First-principles data

HSE06 hybrid DFT gives monoclinic PrKGeSe₄ (P2₁) (remark: 4f levels left out) a theoretical Eg (direct) of 2.64 eV.
r2SCAN meta-GGA predicts that trigonal UCr₂O₆ (P-31m) has a theoretical Eg (direct) of 0.88 eV.
HSE06 hybrid DFT predicts that TlBi3O4Br2 (P4/mmm) has a theoretical Eg (direct) of 2.66 eV.
HSE06 hybrid DFT predicts that monoclinic AgLuF₄ (P2₁/m) has a theoretical Eg (direct) of 4.42 eV, a density of 7.61 g cm⁻³ and an energy relative to competing phases of 21 meV per atom.
r2SCAN+U+rVV10 gives orthorhombic Mn₂CaBr₆ (Pnnm) a theoretical Eg (direct) of 3.96 eV.
In the lab, Y2BaS4 (Pnma) shows a density of 4.03 g/cm³ (CaFe2O4 type, X-ray density). HSE06 hybrid DFT gives orthorhombic Y₂BaS₄ (Pnma) a theoretical Eg (direct) of 2.68 eV, a density of 4.10 g cm⁻³ and an energy relative to competing phases of -64 meV per atom.
In experiments on ZnB2O4 (phase not stated), the density is 4.2 g/cm³ (single crystal). HSE06 hybrid DFT gives monoclinic ZnB₂O₄ (C2) a theoretical Eg (direct) of 5.87 eV, a density of 3.64 g cm⁻³ and an energy relative to competing phases of 91 meV per atom.
As measured, IrPSe (pyrite-type derivative) has a density of 10.3 g/cm³ (298 K, ordered, X-ray density). HSE06+D3 predicts that orthorhombic IrPSe (Pca2₁) has a theoretical Eg (direct) of 2.98 eV, a density of 10.61 g cm⁻³ and an energy relative to competing phases of -183 meV per atom.
Experimentally, HfBaN2 (P4/nmm) has a smallest direct gap of 2.18 eV (298 K, diffuse reflectance). HSE06 hybrid DFT predicts that tetragonal HfBaN₂ (P4/nmm) has a theoretical Eg (direct) of 2.31 eV.
HSE06 hybrid DFT predicts that KNO3 (R3m) has a theoretical Eg (direct) of 5.12 eV.
r2SCAN+U gives monoclinic CrAgF₅ (C2/c) a theoretical Eg (direct) of 0.64 eV.
HSE06 hybrid DFT predicts that TlInCl2 (P21/m) has a theoretical Eg (direct) of 2.41 eV.